Calculated properties

In experiments on CuCNS (P63mc), the band gap is 3.6 eV. β-CuCNS in P6$_3$mc was studied in LDA, where its calculated electronic band gap equals 1.72 eV.

α-cesium lead trichloride (+0.8% biaxial strain in the (111) plane) was studied in GW (G0W0@PBE), where its calculated electronic band gap equals 3.17 eV.

Within HSEsol, Na$_2$H$_2$OSe in Pm is found to have a calculated electronic band gap of 3.44 eV.

Within HSE06@PBE, GeSi4C5 in P3m1 (+0.5% biaxial strain in the (0001) plane) is found to have a calculated electronic band gap of 2.31 eV.